Computed values

[MS2] OsFe3B4 (Pm) (remark: doubtful: it includes the strain energy of another functional's geometry): energy of formation = -0.2 eV/atom
[PBEsol] Mg5S3Se2 (R3m): computed band gap = 2.5 eV
[PET-MAD-S 1.6 (machine-learned potential)] Ca2Cd6SiGe (P4mm): volume = 23 Å³/atom
[PET-OMAD-S (machine-learned potential)] WTe2, V_Te^{×} defect (site 1 of 2) in a sheet, 36-atom cell, W-rich: defect formation energy = 2.1 eV
[HSE06@PBE] 4H-CdI2 (P6_3mc): computed smallest direct gap = 3.208 eV; vs observed: smallest direct gap 3.8 eV (at an unstated temperature, by optical reflectivity, on a single crystal)
[MS2] GaAl3As2SbP (Pm) (remark: doubtful: it includes the strain energy of another functional's geometry): energy of formation = -0.5 eV/atom
[MACE-MPA-0 (machine-learned potential)] MoPI (P6_3mc), 2D sheet, 1 layer (remark: doubtful: it includes the strain energy of another functional's geometry): energy of formation = 0.1 eV/atom
[r2SCAN+rVV10] WMoTe4 (Pmn2_1), 2D sheet, 2 layers: density of states within about 0.2 eV of the Fermi level = 0.148 states/eV per atom
[LAK] Ag2GeS3(100) surface (Cmc2_1), 11.7 Å film (remark: doubtful: it includes the strain energy of another functional's geometry): surface energy = 0.3 J/m2
[PBEsol] CsRbSb2O6 (Fm-3m): bulk modulus = 128 GPa
[PBEsol] CaMnBi2(100) surface (P4/nmm), 9.0 Å film (remark: not the ground state): net moment = 0.7 μB/atom
[rSCAN] LiCdPtSn (F-43m), Sn_Pt^{×} defect, 32-atom cell: density of states within about 0.4 eV of the Fermi level = 0.247 states/eV per atom
[LDA] PtGe2(010) surface (Pnnm), 9.3 Å film: work function = 4.9 eV
[r2SCAN+SOC] TaWN2 (Pmm2), W_Ta^{×} defect, 32-atom cell, from the pure elements (remark: doubtful: it includes the strain energy of another functional's geometry): defect formation energy = 2.4 eV
[PBE+D3(BJ)] TaSnS3Se (Pm), 2D sheet, 2 layers: work function = 5.4 eV
[PW91] WC-type NbN, V_Nb^{×} defect, 36-atom cell, N-rich (remark: doubtful: it includes the strain energy of another functional's geometry): defect formation energy = 0.3 eV